DFT results

At the SevenNet-0 (machine-learned potential) level, CrW [P4/nmm, #129] shows a volume of 14.0 Å3/atom.
According to MACE-MPA-0 (machine-learned potential), Sn2GeSiO8 [P2/m, #10] has a volume of 10.7 Å3/atom.
According to r²SCAN, SnNiBaGe2 [Fmm2, #42] has a volume of 22.1 Å3/atom.
According to PET-OMat-S (machine-learned potential), CdTe [Pmmn] has a volume of 39.8 Å3/atom. Measurements on CdTe (F-43m) find a volume of 34.01 Å³/atom (diffraction).
According to PET-OMat-S (machine-learned potential), Pt3Ag [R-3m] has a volume of 16.0 Å3/atom. Measurements on Pt3Ag (Pm-3m) find a volume of 14.83 Å³/atom (diffraction).
At the PET-OMat-S (machine-learned potential) level, Pb4Ca2Te2Se3S [Pmmm, #47] shows a volume of 30.5 Å3/atom.
According to r²SCAN, tetragonal CeC2 [I4/mmm, #139] has a volume of 14.9 Å3/atom. In experiments on CeC2 (I4/mmm), the volume is 16.21 Å³/atom (diffraction).
At the r²SCAN level, TaAgSe2S [Cmc2_1, #36] shows a volume of 20.5 Å3/atom.
According to PET-OMat-S (machine-learned potential), AgYS2 [P-42_1m, #113] has a volume of 22.0 Å3/atom.
According to r²SCAN, AgHf3 [Pm-3n, #223] has a volume of 20.5 Å3/atom.
At the MACE-MPA-0+D3(BJ) (machine-learned potential) level, ZrGeO4 [I4_1/amd, #141] shows a volume of 12.0 Å3/atom. In experiments on ZrGeO4 (I41/a), the volume is 10.41 Å³/atom (diffraction).
According to PBEsol, ZnCd3S3Se [Cm, #8] has a volume of 24.1 Å3/atom.
At the HSE12 level, Ga2Cd2ZnLa2 [Cm, #8] shows a volume of 23.9 Å3/atom.
At the PBEsol level, GaZr3O [Cmcm, #63] shows a volume of 16.5 Å3/atom.
According to rSCAN, AlGa2ScN4 [Pm, #6] has a volume of 11.9 Å3/atom.
According to PBEsol, Cr8Nb3Ta [P-4m2, #115] has a volume of 13.5 Å3/atom.